At the DFT-HSE06 level, trigonal Pt₂AgGa₂ in P-3m1 shows an incompressibility of 141 GPa. At the GFN1-xTB (tight binding) level, orthorhombic TiSi₃C₄ in Pmm2 (biaxial ε_∥ = -0.5%, (001) plane) shows a volume of 11.3 Å3/atom. At the PET-OMAD-S (machine-learned potential) level, tetragonal La₂YCd in P4/mmm shows a min. optical phonon freq. at Γ (imag. as negative) of -58.74 cm-1. According to DFT-PBEsol, hexagonal TiAl₅ in P6₃22 has a formation energy per atom of -0.19 eV atom⁻¹. According to vdW-DF-C09, tetragonal Hf₂Ga in I4/mcm has a density of states within about 0.2 eV of the Fermi energy of 0.954 states/eV per atom. According to DFT-r2SCAN, LaYCu2O2Te2 in P4mm has a formation energy per atom of -2.04 eV atom⁻¹. According to vdW-DF, tetragonal LiCuGa₂Se₄ in I-4 (uniaxial strain ∥ [110]: -0.75%) has an elastic strain energy of 0.225 meV/atom and a longitudinal stress in uniaxial tension (+) or compression (−) of -0.403 GPa. At the DFT-PBEsol level, monoclinic MgCdZn₂Te₃S in Cm (remark: doubtful) shows a static relative permittivity of 10.9. According to DD-r2SCANH, trigonal RbCu₃Se₂ in P-3m1 has a calculated minimum direct energy gap of 2.944 eV. At the DFT (LDA) level, tetragonal V₆WMo in P4/mmm shows a volume of 13.2 Å3/atom. At the DFT-r2SCAN level, rhombohedral BaCaCuGe in R3m shows a volume of 32.9 Å3/atom. According to DFT-HSE06, rhombohedral Sn₂O₃ in R-3 (biaxial ε_∥ = +2.4%, (0001) plane) has a calculated band gap of 3.11 eV. At the DFT-r2SCAN level, Li4Se3S in P3m1 (+3.6% shear strain between [0001] and [11-20]) shows a min. optical phonon freq. at Γ (imag. as negative) of 11.41 cm-1. According to DFT-HSE06, Sr4Te3 in R-3m (-1% uniaxial strain along [11-20]) has an elastic strain energy of 0.494 meV/atom and a longitudinal stress in uniaxial tension (+) or compression (−) of -0.388 GPa. At the r2SCANh level, cubic Cs₂CdSnBr₆ in Fm-3m shows a calculated band gap of 2.04 eV. At the DFT-PBEsol level, monoclinic InGa₃SbAs₃ in Pm shows an incompressibility of 60 GPa. At the DFT-r2SCAN level, tetragonal WNi in P4/mmm (fixed WIr cell) shows a mean nearest-neighbor separation of 2.766 angstrom and a ⟨d⟩ from the Ni site to its 12 NNs of 2.766 angstrom. At the DFT-r2SCAN level, GeSi4C5 in I-4 (remark: doubtful) shows a lattice thermal conductivity κ_L along c at 300 K of 155.6 W/m·K. At the DFT-PBEsol level, hexagonal WCo₅ in P-62m shows a volume of 10.9 Å3/atom. According to DFT-HSE06, LiAgSr2As2 in P-4m2 has a volume of 24.1 Å3/atom. According to r2SCAN-L, rhombohedral CoNi₂Ag in R-3m has a density of states within about 0.2 eV of the Fermi energy of 1.132 states/eV per atom, an average v_F of 3.136 10⁵ m/s, a spin polarization P close to the Fermi level of -72.52 % and a maximum spin magnetic moment on a single atom of 1.834 Bohr magnetons. According to DFT-PBEsol, tetragonal Cs₂NaLiSe₂ in P-4m2 has a volume of 30.6 Å3/atom. At the r2SCAN+D3(BJ)-ATM level, monoclinic Ba₂SrAl₂As₄ in C2/m (fixed Ba₂CaAl₂As₄ cell) shows a calculated band gap of 0.44 eV. At the DFT-HSE06 level, trigonal Rb₂PdF₆ in P-3m1 shows a formation energy per atom of -2.20 eV atom⁻¹. At the DFT-r2SCAN level, trigonal Ta₂V₂CN in P3m1 shows a phonon-limited in-plane resistivity ρ_ab at 300 K of 26.13 uOhm cm, an e-ph resistivity at 300 K (I ∥ c) of 20.76 uOhm cm, a dimensionless electron–phonon coupling λ_el-ph of 0.400 and an electron mean free path (EMFP) at 300 K of 6.016 nm. At the DFT-HSE06 level, tetragonal Na₂HgSiS₄ in I-42m shows a volume of 24.4 Å3/atom. At the DFT-PBEsol level, trigonal Mg₃CdZn₂Se₆ in P3m1 (remark: doubtful) shows a mean electronic dielectric constant ε_∞ of 6.002, a directionally averaged lattice thermal conductivity κ_L at 300 K of 5.870 W/m·K, a phonon thermal conductivity κ_ph in the plane normal to c at 300 K of 7.170 W/m·K, a lattice thermal conductivity κ_L along c at 300 K of 3.268 W/m·K, an average lattice thermal conductivity of the isotopically pure crystal at 300 K of 6.107 W/m·K and an orientationally averaged refractive index in the long-wavelength limit of 2.450. According to rVV10, solid hydrogen peroxide (HO) in P41212 (at 2 GPa) has a volume of 7.1 Å3/atom. Experiment gives HO (P41212) at ambient pressure a volume of 8.24 Å³/atom (diffraction). According to HISS+SOC, trigonal HfTi₂GeC₄ in P3m1 has a calculated band gap of 1.72 eV. At the DFT-PBEsol level, rhombohedral Lu₂BiSbO₆ in R3 (biaxial ε_∥ = -0.5%, (0001) plane) (remark: without LO-TO splitting) shows a highest phonon wavenumber at q = 0 (without LO–TO splitting) of 642 cm-1. At the MACE-MPA-0 (machine-learned potential) level, tetragonal Nb₄CuGa in I422 shows a volume of 16.8 Å3/atom. At the GFN1-xTB (tight binding) level, InGa2AlP4 in Pm shows a volume of 22.9 Å3/atom.